DFT results

GFN1-xTB (tight binding) run on Si8CGe7 (space group C2), +0.75% biaxial strain parallel to (001) finished: volume per atom = 21.3 Å^3/atom
GGA-PBEsol run on lanthanum fluoride (LaF3) (space group P-3m1), at p = 12 GPa (remark: without LO-TO splitting) finished: ω_max(Γ) = 450 cm^-1
LDA (VWN) run on Co (space group Fm-3m) finished: magnetic moment = 1.61 μ_B/atom; vs observed: saturation moment per atom 1.7 μB (fcc, bulk phase value)
PW91 run on Ti3C2 MXene (space group P63/mmc) (remark: doubtful) finished: density of states within about 0.2 eV of the Fermi energy = 0.288 states/eV per atom
LDA (VWN) run on indium monosulfide (InS) (space group C2/m) finished: calculated band gap = 0.61 eV; vs observed: InS (orthorhombic, Pnnm): band gap 2.11 eV (single crystal, 10 K, optical absorption)
PET-OMat-S (machine-learned potential) run on ordered Ga0.25Al0.75Sb (space group R3m), +0.75% biaxial strain parallel to (0001) finished: volume per atom = 30.5 Å^3/atom
r²SCAN run on AuAg3In (space group R3m), -1.5% biaxial strain parallel to (0001) finished: volume per atom = 18.4 Å^3/atom
DFT-LDA run on boron nitride (BN) (space group Fmm2), +1.5% biaxial strain parallel to (010) finished: volume per atom = 8.9 Å^3/atom; vs observed: unstrained BN (F-43m): volume 5.91 Å³/atom (diffraction)
DFT-LDA run on TaSnS4 (space group P2/m) (remark: doubtful: it includes the strain energy of another functional's geometry) finished: ΔE_f = -0.81 eV/atom
GGA-PBEsol run on ordered Si0.5Ge0.25Sn0.25 (space group R3m), sheared by +1.5% between the [11-20] and [0001] axes finished: density of states within about 0.2 eV of the Fermi energy = 0.070 states/eV per atom, strain energy per atom = 0.624 meV atom⁻¹, shear stress = 0.563 GPa
GGA-PBE run on Ba2PtAuAs2 (space group P-6m2) finished: volume per atom = 27.3 Å^3/atom
GGA-PBE run on ordered Ge0.5Si2.5C (space group Pmm2) finished: longest Si bond length in the first coordination shell = 2.315 Å